At the HSE06@PBE level, the (110) surface of GeSiO4 [I41md] (6.5 Å film) shows an electron affinity of 5.14 eV.
According to SCAN, a (001)-oriented B1 MgS surface (10.4-Å-thick slab) has an electron affinity of 2.29 eV.
At the PBE+D3(BJ) level, a (11-20)-oriented Ga1 O4 Tl1 Zn1 surface [R3m] (5.1-Å-thick slab) shows an electron affinity of 5.19 eV.
At the r²SCAN+D4 level, a 2D form of Ag1 N1 O2 [Imm2] (number of layers: 3) shows an electron affinity of 5.41 eV.
At the PBEsol level, a sheet of Al3Ga5Te4Se2S2 (remark: doubtful) shows an electron affinity of 4.04 eV.
At the WC level, a (010)-oriented In1 La2 O6 Sc1 surface [P21/c] (5.9-Å-thick slab) shows an electron affinity of 2.34 eV.
When Lu2O3 (Ia-3) is measured, the electron affinity is 2 eV. At the PBEsol level, the (0001) surface of A-type Lu2O3 [P-3m1] (11.4 Å film) shows an electron affinity of 2.92 eV.
When Ba1 S1 (cubic, Fm-3m) is measured, the electron affinity is 0.84 eV (800 K). According to PBEsol, a (11-20)-oriented Ba1 S1 surface [P63/mmc] (10.9-Å-thick slab) has an electron affinity of 2.30 eV.
According to PBE+D3(BJ), a 2D form of 2H-VS2 (1-layer) has an electron affinity of 5.90 eV.
At the r²SCAN+D3(BJ) level, a 2D form of Cd1 Cl2 [R-3m] (number of layers: 3) shows an electron affinity of 4.08 eV.
At the HSE06@PBE level, a sheet of ZnCl2 [R-3m] (2 layers) shows an electron affinity of 3.00 eV.
According to PBEsol, a (11-20)-oriented ordered Ga0.25Al0.75N surface [P3m1] (4.7-Å-thick slab) has an electron affinity of 3.71 eV.
At the HSE06@PBE level, a (110)-oriented 3C-SiC surface [F-43m] (d_slab = 4.6 Å, hydrogen termination) shows an electron affinity of 2.18 eV.
At the HSEsol level, the (11-20) surface of Al4PAs2Sb [R3m] (4.1 Å film) shows an electron affinity of 3.57 eV.
According to HSE06@PBE, a (11-20)-oriented Ba1 S3 Zr1 surface [P3m1] (8.9-Å-thick slab) has an electron affinity of 2.26 eV.
At the LDA level, a (100)-oriented ordered Sc0.6Ga0.4N surface [C2/m] (10.4-Å-thick slab) shows an electron affinity of 4.14 eV.
At the PBEsol level, a (100)-oriented beta-NaFeO2-type ZnGeN2 surface (5.5-Å-thick slab) shows an electron affinity of 4.13 eV.
At the HSE06@PBE level, the (100) surface of LaSi2TaO8 [I-4m2] (6.9 Å film) shows an electron affinity of 3.33 eV.
As measured, InSe (layered, R3m) has an electron affinity of 4.45 eV (few layers). According to LDA, a sheet of beta-InSe [P63/mmc] (2 layers) has an electron affinity of 4.99 eV.
At the r2SCAN level, a 2D form of Se1 Te1 W1 [P63mc] (number of layers: 2) (remark: doubtful) shows an electron affinity of 4.60 eV.
According to HSE06, a sheet of Bi2Sb2Se3Te3 [C2/m] (2 layers) has an electron affinity of 4.58 eV.
According to LDA, a sheet of Pt2SSe3 [Pm] (2 layers) (remark: doubtful) has an electron affinity of 4.78 eV.
At the PBE0@PBE level, the (100) surface of anhydrite (CaSO4) [Cmcm] (3.5-Å-thick slab) shows an electron affinity of 1.24 eV.
According to revTPSS, a 2D form of Mg1 O6 Sn5 [Pm] (number of layers: 2) (remark: doubtful) has an electron affinity of 2.99 eV.
At the LDA level, a 2D form of In1 S1 [R3m] (number of layers: 2) shows an electron affinity of 5.10 eV.
At the HSEsol level, a (11-20)-oriented Si5 Sn1 surface [P3m1] (d_slab = 7.9 Å, hydrogen termination) shows an electron affinity of 3.38 eV.
At the r2SCAN level, a (010)-oriented Al5 As3 P1 Sb1 surface [Imm2] (8.2-Å-thick slab) shows an electron affinity of 4.19 eV.
At the RPBE level, the (100) surface of SnGeO4 [Cmmm] (13.1 Å film) shows an electron affinity of 7.11 eV.
At the HSEsol level, the (10-10) surface of Zn2SSe [P63mc] (10.3 Å film) shows an electron affinity of 3.94 eV.
At the r2SCAN level, a (11-20)-oriented Pb3 S1 Se2 surface [P-3m1] (6.5-Å-thick slab) shows an electron affinity of 4.39 eV.
As measured, HfO2 (phase not stated) has an electron affinity of 2.7 eV. At the PBE level, a (010)-oriented baddeleyite-type HfO2 surface (5.2-Å-thick slab) shows an electron affinity of 2.06 eV.
According to LDA, a (11-20)-oriented C1 Ge1 Si2 surface [P3m1] (6.9-Å-thick slab) has an electron affinity of 4.44 eV.